Computed values

## FeSi-type RuSi (P213)
r2SCAN results
cell volume per atom: 13.0 Å³ per atom

## cubic MnRhBe₂ (Fm3̄m)
r2SCAN results
cell volume per atom: 10.6 Å³ per atom

## CsTlTeO3 (P21/c)
r2SCAN+rVV10 results
cell volume per atom: 23.1 Å³ per atom

## rhombohedral Mg₂ScNbO₆ (R3)
r2SCAN+rVV10 results
cell volume per atom: 10.9 Å³ per atom

## orthorhombic KNaRhH₅ (Pmm2)
r2SCAN results
cell volume per atom: 13.1 Å³ per atom

## RbY2CuS4 (Cmcm)
r2SCAN results
cell volume per atom: 23.4 Å³ per atom

## HfSe2 (R-3m)
optB86b-vdW results
cell volume per atom: 25.6 Å³ per atom

## MgHg2 (I4/mmm)
PBE results
cell volume per atom: 22.8 Å³ per atom
experiment: volume 21.60 Å³/atom (diffraction)

## tetragonal K₂BeGeS₄ (I4̄2m)
r2SCAN+rVV10 results
cell volume per atom: 21.4 Å³ per atom

## ClO3F (R3m)
r2SCAN+rVV10 results
cell volume per atom: 15.7 Å³ per atom

## orthorhombic Li₂MgCl₄ (Cmc2₁)
PBEsol results
cell volume per atom: 23.5 Å³ per atom

## orthorhombic Y₃Ru₄Zn₂Sn₅ (Immm)
r2SCAN results
cell volume per atom: 20.1 Å³ per atom

## Li3CoMnO5 (C2/m)
r2SCAN+U results
cell volume per atom: 8.1 Å³ per atom

## tetragonal Sr₂ZnTeO₆ (I4/m)
HSE06 results
cell volume per atom: 12.6 Å³ per atom

## tetragonal Rb₂PtBr₄ (P4/mmm)
rev-vdW-DF2 results
cell volume per atom: 36.2 Å³ per atom

## cubic CaGa₃ (Pm3̄m)
PBEsol results
cell volume per atom: 19.2 Å³ per atom

## orthorhombic HfReOs (Imma)
r2SCAN results
cell volume per atom: 16.8 Å³ per atom

## LiBeN (Pbcm)
rev-vdW-DF2 results
cell volume per atom: 7.2 Å³ per atom
experiment: LiBeN (P21/c): volume 8.58 Å³/atom (diffraction)

## NaGe3P3 (Pmc21)
r2SCAN+rVV10 results
cell volume per atom: 22.3 Å³ per atom
experiment: volume 22.51 Å³/atom (93 K, diffraction)

## TcIrAl2 (Fm-3m)
r2SCAN results
cell volume per atom: 13.6 Å³ per atom

## trigonal YOF
r2SCAN+D4 results
cell volume per atom: 13.0 Å³ per atom
experiment: volume 13.10 Å³/atom (diffraction)

## cubic Rb₂NaYCl₆ (Fm3̄m)
r2SCAN+rVV10 results
cell volume per atom: 29.3 Å³ per atom

## tetradymite-type Sb₂Te₂Se
vdW-DF3-opt2 results
cell volume per atom: 30.7 Å³ per atom
experiment: volume 30.32 Å³/atom (302 K, diffraction)

## tetragonal CsBaH₃ (P4/mbm)
r2SCAN+rVV10 results
cell volume per atom: 26.8 Å³ per atom